At the PBE+D3(BJ) level, a neutral missing Sb atom in Ga3InSb4 in P-43m (32 atoms/cell) shows a computed gap between the highest occupied and lowest unoccupied levels of 0.000 eV.

According to DFT (LDA), Bi substituting for Ge in beta-Ge3N4 in P63/m (1 in 12) has a computed gap between the highest occupied and lowest unoccupied levels of 0.000 eV.

At the DFT-r2SCAN level, neutral H in an interstitial position in Mg3NP in Pnma (40 atoms/cell) shows a computed gap between the highest occupied and lowest unoccupied levels of 0.000 eV.

At the PBE+D3 level, SnSiS2Se2 in Pm shows a computed gap between the highest occupied and lowest unoccupied levels of 0.074 eV.

According to HSE06@PBE, tin(II) metaphosphate in R3 has a computed gap between the highest occupied and lowest unoccupied levels of 3.018 eV.

According to DFT-PBE, a neutral C vacancy (site 2 of 2) in graphite (C) in P63/mmc (36-atom cell) (remark: doubtful: the moment doesn't fit the electron count, so bands are partly filled on this k-mesh) has a computed gap between the highest occupied and lowest unoccupied levels of 0.000 eV.

At the HSEsol level, Ga replacing Mg (site 2 of 3) in Cd3Mg3SeTe5 in P3m1 (1 in every 9 substituted) shows a computed gap between the highest occupied and lowest unoccupied levels of 0.000 eV.

According to DFT-r2SCAN, As replacing Te (site 2 of 3) in Ge4STe3 in Pm (x_As = 8.33%) has a computed gap between the highest occupied and lowest unoccupied levels of 0.000 eV.

According to WC, P substituting for C in In2CTe in R3m (1 in 7) has a computed gap between the highest occupied and lowest unoccupied levels of 0.000 eV.

At the PBEsol0 level, V2TiHfO8 in Cm shows a computed gap between the highest occupied and lowest unoccupied levels of 3.446 eV and a highest spin magnetic moment among all atomic sites of 0.722 μB.

According to DFT (LDA), Se replacing Bi in In3AlAs3Bi in Amm2 (1 in every 4 substituted) has a computed gap between the highest occupied and lowest unoccupied levels of 0.000 eV.

According to rev-vdW-DF2, Ge15Si in P3m1 has a computed gap between the highest occupied and lowest unoccupied levels of 0.017 eV.

At the PBE+D3(BJ) level, a neutral missing Mo atom in 2H-molybdenum disulfide (24 atoms/cell) (remark: doubtful: the moment doesn't fit the electron count, so bands are partly filled on this k-mesh) shows a computed gap between the highest occupied and lowest unoccupied levels of 0.000 eV.

At the DFT-r2SCAN level, As substituting for Si in Si in Ia-3 (3.12% As) shows a computed gap between the highest occupied and lowest unoccupied levels of 0.000 eV.

According to DFT-PBEsol, a neutral Hf vacancy in a sheet of HfSTe (under +2% of biaxial strain in its plane, 36-atom cell) has a computed gap between the highest occupied and lowest unoccupied levels of 0.200 eV.

According to DFT-HSE06, Bi substituting for Mo (site 2 of 3) in WMo3S8 in Pmm2 (1 in 6) (remark: doubtful: the step to a band edge, which was taken from another method's bands, may not hold here) has a computed gap between the highest occupied and lowest unoccupied levels of 0.000 eV.

According to r²SCAN+D4, Zn replacing Al in AlAgSSe in R3m ((0001) biaxial strain ε_∥ = +3% (ordered-cell indexing), 7.69% Zn) has a computed gap between the highest occupied and lowest unoccupied levels of 0.000 eV.

According to HSE06@PBE, a neutral missing Ge atom in Ge2CO2 in I-4m2 (25 atoms/cell) has a computed gap between the highest occupied and lowest unoccupied levels of 1.378 eV, a total magnetization of the cell of 2 μB and a highest spin magnetic moment among all atomic sites of 0.423 μB.

According to DFT-PBEsol, P replacing O (site 2 of 4) in Zn3MgO4 in P3m1 (1 in every 16 substituted) has a computed gap between the highest occupied and lowest unoccupied levels of 0.000 eV and a computed maximum gap around the Fermi energy of 0.204 eV. Experimentally, Zn3MgO4 (alloy, P63mc) has a band gap of 3.83 eV (film, optical absorption).

At the DFT-HSE06 level, Bi replacing W (next to 4 S and 2 Se) in W2S3Se in C2/m (1 in every 8 substituted) (remark: doubtful: the step to a band edge, which was taken from another method's bands, may not hold here) shows a computed gap between the highest occupied and lowest unoccupied levels of 0.000 eV.

According to PBE0, Ge replacing Al (site 1 of 3) in alumina in R-3 (x_Ge = 25%) has a computed gap between the highest occupied and lowest unoccupied levels of 1.326 eV, a total magnetization of the cell of 0.997 μB and a highest spin magnetic moment among all atomic sites of 0.371 μB.

At the HSE06@PBE level, the neutral N self-interstitial in Ge5SiN8 in I-4 (28 atoms/cell) shows a computed gap between the highest occupied and lowest unoccupied levels of 1.470 eV, a total magnetization of the cell of 1 μB and a highest spin magnetic moment among all atomic sites of 0.182 μB.

According to DFT-r2SCAN, a neutral missing Sb atom (site 2 of 2) in In2PSb in P3m1 (32 atoms/cell) has a computed gap between the highest occupied and lowest unoccupied levels of 0.000 eV.

According to DFT-PBEsol, a neutral missing Pb atom (site 2 of 2) in SnPb4Se5 in C2/m (30 atoms/cell) (remark: doubtful: the moment doesn't fit the electron count, so bands are partly filled on this k-mesh) has a computed gap between the highest occupied and lowest unoccupied levels of 0.000 eV.

According to HSE06@PBE, As replacing O (next to 2 Si) in GeSi3O8 in P-4 (1 in every 16 substituted) has a computed gap between the highest occupied and lowest unoccupied levels of 2.323 eV, a total magnetization of the cell of 1 μB and a highest spin magnetic moment among all atomic sites of 0.322 μB.

At the DFT (LDA) level, Ge substituting for Bi (next to 1 Se and 5 Te) in BiSbSeTe2 in P1 (1 in 6) shows a computed gap between the highest occupied and lowest unoccupied levels of 0.000 eV.

At the DFT-PBE level, In replacing Zn in ZnHgTe2 in P-4m2 (x_In = 12.5%) shows a computed gap between the highest occupied and lowest unoccupied levels of 0.000 eV.

At the DFT-PBE level, a neutral missing Ge atom (site 1 of 8) in SiGe in P2_1 (32 atoms/cell) shows a computed gap between the highest occupied and lowest unoccupied levels of 0.000 eV.

According to PBE0, a neutral Li vacancy (2-fold site) in Li3As in P6/mmm (32-atom cell) has a computed gap between the highest occupied and lowest unoccupied levels of 0.000 eV, a total magnetization of the cell of 0.987 μB and a highest spin magnetic moment among all atomic sites of 0.149 μB.

At the DFT-PBE level, a neutral missing C atom (site 1 of 2) in Si4CGe3 in Pm (32 atoms/cell) shows a computed gap between the highest occupied and lowest unoccupied levels of 0.000 eV.

At the DFT-PBE level, Co3Sn2S2 in R-3m shows a computed gap between the highest occupied and lowest unoccupied levels of 0.000 eV.

At the DFT-PBE level, a neutral Cd-on-As antisite (4-fold site) in BaSrCd4As4 in P-3m1 (30-atom cell) (remark: doubtful: the moment doesn't fit the electron count, so bands are partly filled on this k-mesh) shows a computed gap between the highest occupied and lowest unoccupied levels of 0.000 eV.